DFT results

crystal & symmetry & case & theory & remark & result & expt. \\
\hline
AlN & - & under an applied pressure of 4.5 GPa & DFT-PBEsol & - & lowest optical phonon at the zone centre (negative if imaginary) 235.3 cm⁻¹; mean lattice thermal conductivity at 300 K 356.2 W/(m K); lattice thermal conductivity across the c axis at 300 K 368.0 W/(m K); lattice thermal conductivity along the c axis at 300 K 332.6 W/(m K); mean lattice thermal conductivity at 300 K with a single isotope of each element 356.7 W/(m K) & AlN (2H, P63mc) at ambient pressure: thermal conductivity = 2.85 W/(cm K); AlN (P63mc) at ambient pressure: thermal conductivity = 170 W/(m K) (manufacturer's data); AlN (wurtzite, P63mc) at ambient pressure: thermal conductivity = 260 W/(m K) \\
Sr₃BaS₄ & Pm-3m & - & DFT-PBEsol & - & static dielectric constant 13.3 & - \\
Na3As-type Na₃Sb & - & - & DFT (LDA) & - & calculated smallest direct gap 0.498 eV & band gap = 1.1 eV (hexagonal, Na3As type, n-type) \\
MoP₂ & P6/mmm & - & DFT-PBEsol & - & density of states within about 0.2 eV of the Fermi level 0.610 states/eV per atom; mean Fermi velocity 5.862 10⁵ m/s & - \\
NiMoWNb & F-43m & - & DFT-PBE & - & density of states within about 0.2 eV of the Fermi level 1.233 states/eV per atom; mean Fermi velocity 2.571 10⁵ m/s & - \\
TaZrSi & Ima2 & - & DFT-r2SCAN & - & electron-phonon coupling constant λ 0.364; electrons' mean free path at 300 K 5.695 nm & - \\
CdCaC₂O₆ & R-3 & - & DFT-PBE & - & electron effective mass 0.86 m_e & - \\
hexagonal K₃Sb & - & - & PET-OMAD-S (machine-learned potential) & - & bulk modulus 12 GPa & - \\
hexagonal close-packed Zn & - & +3.6% strain along [11-20], no Poisson relaxation & DFT-PBEsol & - & density of states within about 0.2 eV of the Fermi level 0.243 states/eV per atom; mean Fermi velocity 12.72 10⁵ m/s; Drude plasma energy (mean over directions) 9.359 eV; resistivity times mean free path, ρλ (mean over directions) 8.291 10⁻¹⁶ Ω m² & unstrained Zn (P63/mmc): plasma energy = 10 eV \\
CaBe2Sb2 & P-3m1 & - & PET-MAD-S 1.6 (machine-learned potential) & - & lowest optical phonon at the zone centre (negative if imaginary) 41.89 cm⁻¹ & - \\
Y2SeS & P4/mmm & - & DFT-PBE & doubtful: it includes the strain energy of another functional's geometry & energy of mixing from YS and YSe in the Fm-3m structure 24.30 meV/atom & - \\
ZnMgO₂ & P4/mmm & biaxially strained by +1.6% in the (110) plane & PET-MAD-S 1.6 (machine-learned potential) & - & mean lattice thermal conductivity at 300 K 13.29 W/(m K); lattice thermal conductivity across the c axis at 300 K 14.67 W/(m K); lattice thermal conductivity along the c axis at 300 K 10.54 W/(m K); mean lattice thermal conductivity at 300 K with a single isotope of each element 13.57 W/(m K) & - \\
C & Fd-3m & +1.6% biaxial strain in the (001) plane & DFT-PBE & - & electron effective mass 0.40 m_e & unstrained C (diamond, Fd-3m): electron mass = 0.386 m_e (single crystal, conductivity, time-resolved cyclotron resonance) \\
AlBN₂ & Pm & - & rev-vdW-DF2 & - & shear modulus (Hill average) 77.88 GPa; Young's modulus (Hill average) 196.4 GPa; Poisson's ratio (Hill average) 0.261; longitudinal speed of sound in a polycrystal 9.186 km/s; transverse speed of sound in a polycrystal 5.224 km/s & - \\
scheelite WSrO₄ & - & - & PET-OMAD-S (machine-learned potential) & - & bulk modulus 70 GPa & bulk modulus = 63 GPa (scheelite, powder, ADXRD in diamond-anvil cell) \\
hexagonal CdS & - & - & DFT-PBEsol & - & elastic constant C13 45.07 GPa; elastic constant C33 94.35 GPa; elastic constant C44 14.93 GPa; Poisson's ratio (Hill average) 0.371; longitudinal speed of sound in a polycrystal 4.172 km/s; transverse speed of sound in a polycrystal 1.887 km/s & C13 = 47.3 GPa, C33 = 91.83 GPa (B4 (α-ZnS type), 300 K), C44 = 14.87 GPa (hexagonal, single crystal, 298 K), Poisson's ratio = 0.38 (hexagonal, polycrystal, 293 K), longitudinal speed of sound = 4.24 km/s (wurtzite), transverse speed of sound = 1.84 km/s (wurtzite) \\